Computed values

1. Ta2W2MoS10 (Cm), two-dimensional structure, thickness of 2 layers: HISS (remark: doubtful) theoretical smallest direct gap 0.468 eV
2. Ti2Mo3Si4 (P2_1/c), substitutional In impurity at the Si site (next to 4 Mo, 1 Si and 4 Ti), 1 out of 16: DFT (PBEsol) substitution energy 2.22 eV
3. Cd4SnS3Te2 (Cm), neutral Te vacancy (next to 3 Cd and 3 Sn), 30-atom cell, from the pure elements: OFR2 (remark: doubtful: it includes the strain energy of another functional's geometry) defect formation energy 1.48 eV
4. Ba6GaBi2 (P-62m): HSE06 hybrid DFT (remark: doubtful: it includes the strain energy of another functional's geometry) energy of formation -0.71 eV/atom
5. BaCdOSe (P63mc), Cu substituting for Cd, 1 in 8: r2SCAN meta-GGA net spin moment of the cell 1 μB, largest spin moment on one atom 0.439 μB
6. Pb5S4Se (I4/m): SCAN+rVV10 mean electron mass 0.16 m_e
7. NiCu2Si (I-4m2), (100) facet, 5.4 Å thin film: HSE06 hybrid DFT theoretical band gap 0.00 eV
8. Rb2NaRhCl6 (P-3m1): HSE06 hybrid DFT energy of formation -1.60 eV/atom
9. Cs2PdH4 (P4_2/mnm): r2SCAN meta-GGA bulk modulus 13 GPa
10. SrBiO2Cl (P21/m): DFT (PBEsol) transverse speed of sound in a polycrystal 1.751 km/s, elastic Debye temperature 210.1 K
11. MgAgCu (P4/nmm), (001) facet, 10.0 Å thin film: DFT-LDA (remark: doubtful: it includes the strain energy of another functional's geometry) surface energy 1.31 J/m2
12. Au7CuIn2Sb2 (Fmmm), Zn substituting for Au (6-fold site), 1 in 14: optPBE-vdW (remark: doubtful) substitution energy 0.39 eV
13. C11b Cr2Al, substitutional Mo impurity at the Cr site, x_Mo = 25%: MS0 density of states within about 0.4 eV of the Fermi level 0.628 states/eV per atom
14. BiInS3 (Pnma), substitutional Cd impurity at the Bi site, 1 out of 8: vdW-DF-cx (remark: doubtful: it includes the strain energy of another functional's geometry) substitution energy 1.20 eV
15. Nb5Cr4Fe (P4/mmm), (110) facet, 6.5 Å thin film: HSE03 net moment 0.88 μB/atom
16. α-lead monoxide (P4/nmm): r²SCAN+rVV10 theoretical widest gap near the Fermi level 1.481 eV, theoretical gap between filled and empty levels 1.481 eV; vs lab value: band gap 1.8 eV (tetragonal alpha-PbO (litharge), single crystal, reflectivity)
17. Zr2TiMoSe8 (C2/m), two-dimensional structure, 1L: HSE06 hybrid DFT (remark: doubtful) density of states within about 0.2 eV of the Fermi level 0.424 states/eV per atom
18. MgBeCdSe3 (Cc): r2SCAN meta-GGA mean electron mass 0.20 m_e
19. Co2AuCuSn4 (P-3m1), (11-20) facet, 10.1 Å thin film: r2SCAN meta-GGA work function 4.57 eV
20. In5Ga2P4As3 (Cm), O substituting for P (site 3 of 4), 1 in 12: r2SCAN meta-GGA substitution energy -0.74 eV
21. CoNiB (Fdd2), (010) facet, 4.6 Å thin film: r2SCAN meta-GGA (remark: doubtful: it includes the strain energy of another functional's geometry) surface energy 2.34 J/m2
22. BaMg2P2O8 (P-3), (10-11) facet, 12.0 Å thin film: r2SCAN meta-GGA surface energy 0.50 J/m2
23. Sr4CaZn (P4/mmm): WC (remark: doubtful: it includes the strain energy of another functional's geometry) energy of formation -0.04 eV/atom
24. V3Ir (Fm-3m), (110) facet, 4.2 Å thin film: GAM (remark: doubtful: it includes the strain energy of another functional's geometry) surface energy 3.04 J/m2